When KInSe2 in I-42d (+2% biaxial strain in the (001) plane, other dimensions held) is calculated with GGA-PBE, the hole eff. mass (directional harmonic avg.) is 0.649 m₀, the energy relative to the unstrained structure is 5.087 meV per atom and the half-trace of the in-plane stress tensor (compression negative) is 1.140 GPa.
We ran GFN1-xTB (tight binding) on W4S5Se3 in Cm (+1% uniaxial strain along [001], other dimensions held) (remark: doubtful) and found that its hole eff. mass (directional harmonic avg.) is 1.261 m₀.
When LiAgTa2O6 in R3 is calculated with GGA-PBE (remark: doubtful), the hole eff. mass (directional harmonic avg.) is 1.867 m₀.
We ran r²SCAN on Sn2SiGeO8 in Immm (+1% biaxial strain in the (001) plane) and found that its hole eff. mass (directional harmonic avg.) is 1.435 m₀.
When Sc3Ga2N5 in C2/m is calculated with GGA-PBEsol, the hole eff. mass (directional harmonic avg.) is 0.477 m₀.
We ran PBE+D3(BJ) on WSTe in Cm (-2.4% uniaxial strain along [100], other dimensions held) and found that its hole eff. mass (directional harmonic avg.) is 0.970 m₀, its energy relative to the unstrained structure is 2.067 meV per atom and its uniaxial tensile stress (negative in compression) is -1.370 GPa.
When Si2GeO6 in C2 is calculated with GGA-PBE (remark: doubtful), the hole eff. mass (directional harmonic avg.) is 3.528 m₀.
We ran GFN1-xTB (tight binding) on Ag4FCl3 in P4/mmm and found that its hole eff. mass (directional harmonic avg.) is 0.992 m₀.
We ran GGA-PBEsol on BaTeF6 in Fdd2 (+2% uniaxial strain along [010]) (remark: doubtful) and found that its hole eff. mass (directional harmonic avg.) is 4.662 m₀.
We ran PBE+D3 on SbSBr in Pnma (-1% biaxial strain in the (010) plane) and found that its hole eff. mass (directional harmonic avg.) is 0.633 m₀.
When BaAg2ZrTe4 in Cmm2 is calculated with GGA-PBEsol, the hole eff. mass (directional harmonic avg.) is 0.562 m₀.
When calcite (calcium carbonate) (+0.75% shear strain between [1-100] and [0001]) is calculated with GGA-PBE (remark: doubtful), the hole eff. mass (directional harmonic avg.) is 2.654 m₀.
We ran GGA-PBEsol on a sheet of Hf3S4Se2 (+1.5% biaxial strain in its plane) and found that its hole eff. mass (directional harmonic avg.) is 0.218 m₀.
We ran PBEsol+U on BaPbTi2O6 in Amm2 (at 9 GPa) (remark: doubtful) and found that its hole eff. mass (directional harmonic avg.) is 0.809 m₀.
We ran r2SCAN+D3(BJ) on ordered In0.5Ga0.5Se in P-6m2 (+1.6% biaxial strain in the (0001) plane, other dimensions held) and found that its hole eff. mass (directional harmonic avg.) is 0.279 m₀, its energy relative to the unstrained structure is 4.239 meV per atom and its half-trace of the in-plane stress tensor (compression negative) is 1.588 GPa.
When 2H-AlCuO2 in P63/mmc (at 3 GPa) is calculated with PBE+SOC (remark: doubtful), the hole eff. mass (directional harmonic avg.) is 5.247 m₀. As measured, AlCuO2 (delafossite 3R, R-3m) at ambient pressure has a hole mass of 0.9 m_e (single crystal, in the basal plane, 300 K, ARPES).
We ran PBEsol+D3(BJ) on antimony selenide (Sb2Se3) in Pnma and found that its hole eff. mass (directional harmonic avg.) is 0.413 m₀.
We ran RPBE on Ca2AlTaO6 in I4/m (at 4 GPa) (remark: doubtful) and found that its hole eff. mass (directional harmonic avg.) is 1.924 m₀.
We ran PW91 on Y3In2Al3N8 in Cm (-0.8% biaxial strain in the (001) plane) (remark: doubtful) and found that its hole eff. mass (directional harmonic avg.) is 0.730 m₀.
When AlGaHfMoO8 in Cm is calculated with GLLB-SC (remark: doubtful), the hole eff. mass (directional harmonic avg.) is 6.509 m₀.
We ran GLLB-SC on W3MoSe6Te2 in P3m1 (+0.75% biaxial strain in the (0001) plane) and found that its hole eff. mass (directional harmonic avg.) is 0.938 m₀.
When Sr3ZrTi2O9 in P-3m1 (-1.5% uniaxial strain along [0001]) is calculated with DFT-LDA, the hole eff. mass (directional harmonic avg.) is 1.156 m₀, the energy relative to the unstrained structure is 2.222 meV per atom and the uniaxial tensile stress (negative in compression) is -3.694 GPa.
When NaAg2PS4 in I-42m is calculated with RPBE, the hole eff. mass (directional harmonic avg.) is 0.650 m₀.
When Mg3Al2N4 in C2/c (-1.2% uniaxial strain along [100]) is calculated with GGA-PBE (remark: doubtful), the hole eff. mass (directional harmonic avg.) is 0.727 m₀.
We ran GGA-PBE on SnHf3O8 in C2/m and found that its hole eff. mass (directional harmonic avg.) is 1.917 m₀.
We ran r2SCAN+rVV10 on lead tellurite (PbTeO3) in P21/m (+2% uniaxial strain along [010], other dimensions held) and found that its hole eff. mass (directional harmonic avg.) is 2.708 m₀, its energy relative to the unstrained structure is 1.821 meV per atom and its uniaxial tensile stress (negative in compression) is 2.044 GPa.
We ran r²SCAN on Ga6P3As2Sb in Cm and found that its hole eff. mass (directional harmonic avg.) is 0.169 m₀.
We ran SCAN on ordered In1.5Ga0.5O3 in R3 (-2.4% biaxial strain in the (0001) plane) (remark: doubtful) and found that its hole eff. mass (directional harmonic avg.) is 2.402 m₀.
We ran GGA-PBE on CsRbCl2 in P4/mmm (+1% biaxial strain in the (001) plane) (remark: doubtful) and found that its hole eff. mass (directional harmonic avg.) is 1.721 m₀.
When B3Sb2As in Imm2 is calculated with DFT-LDA, the hole eff. mass (directional harmonic avg.) is 0.233 m₀.
When Cs2Pb2Cl3I3 in Pmm2 is calculated with GGA-PBEsol, the hole eff. mass (directional harmonic avg.) is 0.255 m₀.
When MgCdTi2O6 in R3 (+2.4% uniaxial strain along [1-100], other dimensions held) is calculated with GGA-PBE, the hole eff. mass (directional harmonic avg.) is 1.614 m₀, the energy relative to the unstrained structure is 5.301 meV per atom and the uniaxial tensile stress (negative in compression) is 6.515 GPa.